1. Mn3Zn2 (P4/mmm): DFT-r2SCAN (remark: the magnetic order is undecided) maximum local magnetic moment 3.86 μB, volume magnetization μ_0M 0.63 T, absolute value of the spin polarization at E_F 34 %
2. Ba2Mn3As2O2 (I4/mmm): DFT-r2SCAN maximum local magnetic moment 3.96 μB, volume magnetization μ_0M 0.00 T, absolute value of the spin polarization at E_F 0.0 %, energetic preference for ferromagnetism over the lowest-lying alternative ordering -298 meV per magnetic atom
3. Sc3NiCuSi (Cmcm): DFT-r2SCAN maximum local magnetic moment 0.05 μB, volume magnetization μ_0M 0.02 T, absolute value of the spin polarization at E_F 2 %, energetic preference for ferromagnetism over the lowest-lying alternative ordering 2 meV per magnetic atom
4. Ac6IrI10 (P-1): r2SCAN+rVV10 maximum local magnetic moment 0.06 μB
5. CeAl2 (Fd-3m): DFT-r2SCAN maximum local magnetic moment 0.95 μB; vs experiment: ordered moment 0.63 μB (for Ce, average ordered moment, modulated structure)
6. Cu2CoMnS4 (I-42m): DFT-r2SCAN maximum local magnetic moment 3.61 μB, volume magnetization μ_0M 0.00 T, absolute value of the spin polarization at E_F 92 %, energetic preference for ferromagnetism over the lowest-lying alternative ordering -39 meV per magnetic atom
7. LiTiVO4 (Cmc21): r2SCAN+U maximum local magnetic moment 1.47 μB, volume magnetization μ_0M 0.00 T, energetic preference for ferromagnetism over the lowest-lying alternative ordering -1 meV per magnetic atom
8. Mg2Co3Ni (P63/mmc): DFT-r2SCAN maximum local magnetic moment 1.77 μB, volume magnetization μ_0M 0.75 T, absolute value of the spin polarization at E_F 48 %, energetic preference for ferromagnetism over the lowest-lying alternative ordering 17 meV per magnetic atom
9. FeMoCl6 (Cc): r2SCAN+rVV10 maximum local magnetic moment 3.88 μB, volume magnetization μ_0M 0.13 T, energetic preference for ferromagnetism over the lowest-lying alternative ordering -130 meV per magnetic atom
10. AgMnO2 (C2/m): r2SCAN+U maximum local magnetic moment 3.35 μB, volume magnetization μ_0M 0.00 T, energetic preference for ferromagnetism over the lowest-lying alternative ordering -31 meV per magnetic atom
11. SrRhIrO6 (P-31c): DFT-r2SCAN maximum local magnetic moment 0.85 μB, volume magnetization μ_0M 0.00 T, absolute value of the spin polarization at E_F 0.0 %, energetic preference for ferromagnetism over the lowest-lying alternative ordering -12 meV per magnetic atom
12. Mn5Br6Cl6 (P1): r2SCAN+rVV10 maximum local magnetic moment 4.38 μB, volume magnetization μ_0M 0.63 T, energetic preference for ferromagnetism over the lowest-lying alternative ordering 0.0 meV per magnetic atom
13. TiCu2 (Cmcm): DFT-r2SCAN maximum local magnetic moment 0.57 μB, volume magnetization μ_0M 0.00 T, absolute value of the spin polarization at E_F 0.0 %, energetic preference for ferromagnetism over the lowest-lying alternative ordering -11 meV per magnetic atom
14. CaCoO2 (P21/m): DFT-r2SCAN maximum local magnetic moment 2.44 μB, volume magnetization μ_0M 0.00 T, energetic preference for ferromagnetism over the lowest-lying alternative ordering -36.8 meV per magnetic atom
15. RbOsCl6 (C2/c): r2SCAN+rVV10 maximum local magnetic moment 1.61 μB, volume magnetization μ_0M 0.00 T, energetic preference for ferromagnetism over the lowest-lying alternative ordering -20 meV per magnetic atom
16. VCl2 (Pnnm): r2SCAN+rVV10 maximum local magnetic moment 2.43 μB, volume magnetization μ_0M 0.00 T, energetic preference for ferromagnetism over the lowest-lying alternative ordering -12.7 meV per magnetic atom
17. Cd3CrTe4 (I-42m): DFT-r2SCAN maximum local magnetic moment 3.70 μB, volume magnetization μ_0M 0.17 T, absolute value of the spin polarization at E_F 100 %, energetic preference for ferromagnetism over the lowest-lying alternative ordering 27 meV per magnetic atom
18. Fe2Co5Ir (I4/mmm): DFT-r2SCAN maximum local magnetic moment 3.07 μB, volume magnetization μ_0M 2.04 T, absolute value of the spin polarization at E_F 57 %, energetic preference for ferromagnetism over the lowest-lying alternative ordering 167 meV per magnetic atom
19. Ca4CoO5 (I4/m): r2SCAN+U+rVV10 maximum local magnetic moment 2.65 μB, volume magnetization μ_0M 0.00 T, energetic preference for ferromagnetism over the lowest-lying alternative ordering -17 meV per magnetic atom
20. VMnCoAl (P42/mmc): DFT-r2SCAN (remark: the magnetic order is undecided) maximum local magnetic moment 2.57 μB, volume magnetization μ_0M 0.10 T, absolute value of the spin polarization at E_F 73 %
21. CdMnO2 (R-3m): r2SCAN+U maximum local magnetic moment 4.28 μB, volume magnetization μ_0M 0.00 T, energetic preference for ferromagnetism over the lowest-lying alternative ordering -37.5 meV per magnetic atom
22. NbCoB (Pnma): DFT-r2SCAN maximum local magnetic moment 0.32 μB, volume magnetization μ_0M 0.13 T, absolute value of the spin polarization at E_F 12 %, energetic preference for ferromagnetism over the lowest-lying alternative ordering 1 meV per magnetic atom
23. RbTiF4 (P4/mbm): r2SCAN+U maximum local magnetic moment 0.69 μB, volume magnetization μ_0M 0.00 T, energetic preference for ferromagnetism over the lowest-lying alternative ordering -4 meV per magnetic atom
24. BaW3N6 (P63/m): DFT-r2SCAN maximum local magnetic moment 0.48 μB, volume magnetization μ_0M 0.00 T, absolute value of the spin polarization at E_F 0.0 %, energetic preference for ferromagnetism over the lowest-lying alternative ordering -7.1 meV per magnetic atom
25. tetragonal La3Ni2O7: r2SCAN+U (remark: the magnetic order is undecided) maximum local magnetic moment 1.42 μB, volume magnetization μ_0M 0.23 T, absolute value of the spin polarization at E_F 100 %, energetic preference for ferromagnetism over the lowest-lying alternative ordering 0.0 meV per magnetic atom; vs experiment: La3Ni2O7 (Cmcm): ordered moment 0.66 μB (powder, for Ni, 4 K, muon spin rotation)
26. Cd2Mn5Fe2S10 (P-1): r2SCAN+rVV10 maximum local magnetic moment 4.24 μB, volume magnetization μ_0M 0.00 T, energetic preference for ferromagnetism over the lowest-lying alternative ordering -99 meV per magnetic atom
27. LaCo3 (R-3m): DFT-r2SCAN maximum local magnetic moment 1.86 μB, volume magnetization μ_0M 0.71 T, absolute value of the spin polarization at E_F 55 %, energetic preference for ferromagnetism over the lowest-lying alternative ordering 56 meV per magnetic atom
28. Cs4AgHgO4 (Cmmm): DFT-r2SCAN maximum local magnetic moment 0.39 μB, volume magnetization μ_0M 0.04 T, absolute value of the spin polarization at E_F 97 %, energetic preference for ferromagnetism over the lowest-lying alternative ordering 0.0 meV per magnetic atom
29. Sr3Mn2O8 (R-3m): DFT-r2SCAN maximum local magnetic moment 1.44 μB, volume magnetization μ_0M 0.00 T, energetic preference for ferromagnetism over the lowest-lying alternative ordering -6 meV per magnetic atom
30. NbMo3Co3 (P-6m2): r2SCAN+rVV10 maximum local magnetic moment 1.47 μB, volume magnetization μ_0M 0.22 T, absolute value of the spin polarization at E_F 7 %, energetic preference for ferromagnetism over the lowest-lying alternative ordering -30.8 meV per magnetic atom
31. NaFeO2 (I-4): r2SCAN+U maximum local magnetic moment 3.72 μB, volume magnetization μ_0M 0.12 T, energetic preference for ferromagnetism over the lowest-lying alternative ordering -246 meV per magnetic atom; vs experiment: NaFeO2 (R-3m): saturation moment per atom 1.25 μB (in a saturating field, pulsed-field magnetization to 25 T); NaFeO2 (β, Pna21): ordered moment 4.2 μB (for Fe, 290 K)
32. LiMg3MnTe5 (C2221): DFT-PBE maximum local magnetic moment 3.85 μB, volume magnetization μ_0M 0.14 T, absolute value of the spin polarization at E_F 100 %, energetic preference for ferromagnetism over the lowest-lying alternative ordering 6 meV per magnetic atom